{"formula": "BaPtSb", "sg": "P-6m2, #187", "xc": "PBEsol", "remark": "without dispersion, so weakly bound layers or chains may lie too far apart", "unit-cell parameter a [Å]": 4.542, "c [Å]": 4.832, "lab value": "a = 4.535, c = 4.884 Å"}
{"formula": "gaseous MoH2", "case": "name: molybdenum dihydride", "xc": "binary-encounter-Bethe (BEB) theory on Hartree-Fock orbitals with an ωB97M-V threshold", "remark": "not checked against measurements; Hartree-Fock's electronic state may differ from DFT's", "total electron-impact ionization cross section at 70 eV [Å²]": 6.74, "total electron-impact ionization cross section at 100 eV [Å²]": 6.37, "total electron-impact ionization cross section at 200 eV [Å²]": 4.91, "total electron-impact ionization cross section at 500 eV [Å²]": 2.84, "total electron-impact ionization cross section at 1000 eV [Å²]": 1.72}
{"formula": "bare Ir(111)", "case": "surface Ir atom (bonded to 9 Ir, and to C of the adsorbate; 0.1 Å above the adsorbate-free surface's top heavy atom) beside the adsorbed product of the step NMe2* → NMe* + CH3* (earlier: NMe2 is adsorbed alone), coverage 0.98 per nm²", "xc": "r2SCAN+rVV10", "remark": "the product may have lower forms", "smallest bonded Ir–Ir distance [Å]": 2.68, "largest bond length d(Ir–Ir) [Å]": 2.80, "Ir–C(ads) bond length [Å]": 2.11}
{"formula": "Cu2TiAl", "sg": "Fm-3m", "xc": "LAK", "remark": "not checked against measurements", "combined area of the spin-up and spin-down Fermi surfaces [Å⁻²]": 26.5, "vF (Fermi-surface average) [×10⁵ m/s]": 5.63, "DOS at EF [states/(eV atom)]": 0.391}
{"formula": "amorphous InGaZnO4 generated with a cooling rate of 3 K/ps", "case": "O atom (bonded to 1 In and 3 Ga at 1.84 to 2.33 Å), defect-free, melt-quenched sample 8", "xc": "LAK on r2SCAN geometries", "remark": "such values missed their lab check; a learned potential made the glass", "¹⁷O NMR quadrupolar coupling parameter C_Q [MHz]": 3.31}
{"formula": "the aqueous equilibrium [Fe(H2O)6]³⁺ + Br⁻ ⇌ [FeBr(H2O)5]²⁺ + H2O", "xc": "PBE0-D3(BJ)/SMD//B3LYP-D4 with 12 explicit outer waters", "remark": "the same calculation in ωB97M-V/SMD missed its lab check; the method's mean absolute error on like measurements is 2.2 log units", "log K for binding at 25 °C": 0.7}
{"formula": "gaseous CaI2⁻", "case": "doublet, anion of: calcium diiodide", "xc": "ωB97X-D3(BJ)", "harmonic normal-mode frequency no. 1 of 3 counted from the lowest [cm^-1]": 40, "harmonic normal-mode frequency no. 2 of 3 counted from the lowest [cm^-1]": 180, "harmonic normal-mode frequency no. 3 of 3 counted from the lowest [cm^-1]": 251}
{"formula": "InGaZnO4 (R3m) with Ta on 6.25% of the Ga sites (7.7×10²⁰ cm⁻³)", "case": "crystal with Ga and Zn in separate layers, periodic array of neutral dopants, at the undoped r2SCAN lattice, no spin-orbit coupling", "xc": "TASK on r2SCAN geometries", "remark": "not checked against measurements", "EF − EC (rigid-band approximation, undoped host at the same electron concentration) [eV]": 1.326, "DOS at the Fermi level in the rigid-band approximation (undoped host, same electron density) [per eV per cm³]": 2.2e+21}
{"formula": "bilayer of MoSSe (Se-Mo-S from the bottom) on MoSSe (S-Mo-Se from the bottom) in AbA AcA stacking", "case": "stacking order: bottom → top, anions: uppercase", "xc": "HSE06-D3(BJ) on r2SCAN+rVV10 geometries", "remark": "not checked against measurements; sensitive to the layer spacing, which this method didn't relax", "energy relative to AbA BaB stacking [meV per unit cell]": 126.11}
{"formula": "one Cl atom replacing one O atom in amorphous In-Ga-Zn oxide (In:Ga:Zn atomic ratio 1:2:1)", "case": "O position, pre-defect bond distances (Å): 1.99 (Zn), 2.16 (In), 2.18 (Ga), 2.23 (In), EC − EF = 0, ref. ½Cl2 and ½O2", "xc": "r2SCAN", "remark": "a learned potential made the glass; not checked against measurements; one site in one model; in a larger cell the conduction band may take its electrons; includes a lasting rearrangement of the glass", "E^f (q = -1) [eV]": 2.41}
{"formula": "fluorinated m-HfO2(-111), F areal density 18.3 × 10¹⁴ cm⁻²", "case": "reaction HfCl* + F* + HCl(g) → HfCl2* + HF(g) at a top Hf atom (originally bonded to already come out onto the surface, 6.3 Å from its site, and has 6 F), on a reconstructed surface, cell area 1.31 nm²", "xc": "HSE06-D3(BJ)//r2SCAN+rVV10", "remark": "not checked against measurements; the surface has many rebuilt forms, and lower ones may exist; the surface is metastable, as it has a lower form", "energy change on ligand uptake [eV]": 0.15}
{"formula": "α-cristobalite SiO2(101) with 4.9 single silanols per nm²", "case": "reaction O-Hf(NEt2)3* → O-HfH(NEt2)2* + EtN=CHMe (β-hydride elimination; following O-H* + Hf(NEt2)4 → O-Hf(NEt2)3* + HNEt2; the grafted Hf is bonded to one O and one OH of the surface), 1.63 nm² cell", "xc": "r2SCAN+rVV10", "remark": "not checked against measurements; other bonds change too", "Ea,rev (from adsorbed products) [eV]": 0.15}
{"formula": "bare Cu(111)", "case": "reaction HfCp(NMe2)3 → Hf(C5H5)(NMe2)2* + NMe2* (HfCp(NMe2)3 = (cyclopentadienyl)tris(dimethylamido)hafnium) at a full inhibitor layer of 2,2,6,6-tetramethyl-3,5-heptanedione (enol) (bound by Hthd → C11H19O2* + ½ H2; 1.3 per nm²), 1.48 nm² cell, gas at 10 Pa", "xc": "transition-state theory on r2SCAN+rVV10", "remark": "not checked against measurements; an unconfirmed saddle; the inhibitors move aside, over an unknown barrier; with estimated vibrations", "log10(ν / s⁻¹) of the reaction out of the adsorbed state at 250 °C": 9.8, "log10[k(250 °C)/s⁻¹] for the adsorbed precursor state reacting": -8.0}
{"formula": "aqueous-phase [TaO(C3H7NO2)(OH)3(H2O)]", "case": "distorted octahedral, singlet, ligand bound by 1 carboxyl O, protonated at amine N; ligand, in any protonation state: L-alaninate", "xc": "B3LYP-D4/C-PCM with no outer waters", "bond length r(Ta–O) to the ligand's carboxyl group [Å]": 2.178, "Ta–O_oxo distance [Å]": 1.776, "length of the shortest Ta–OH bond [Å]": 1.973, "longest Ta–OH bond [Å]": 1.995, "Ta–O(water) bond distance [Å]": 2.435}
{"formula": "aluminium nitride (AlN)", "sg": "P63mc, #186", "case": "Frank–Shockley partial dislocation, b = 1/6⟨2-203⟩, line direction ⟨11-20⟩, stacking fault on (0001), lowest-energy core structure found, dislocation dipole array with core separation 16 Å", "xc": "HSE06 on r2SCAN geometries", "remark": "not checked against measurements", "average line energy of the Al- and N-terminated dislocation cores, sum of core, elastic strain and fault terms [eV/Å]": 2.481}
{"formula": "amorphous In-Ga-Zn-O (In:Ga:Zn = 5:1:3)", "case": "Ga atom (bonded to 4 O; 3.04 Å from the defect) at interstitial H (charge +1; as a hydroxyl; nearest metals Zn at 2.3 Å, In at 2.6 Å, In at 2.7 Å, In at 2.7 Å and Zn at 3.0 Å)", "xc": "HSE06 on r2SCAN geometries", "remark": "such values missed their lab check; a learned potential made the glass", "⁷¹Ga quadrupolar coupling constant C_Q [MHz]": -19.1}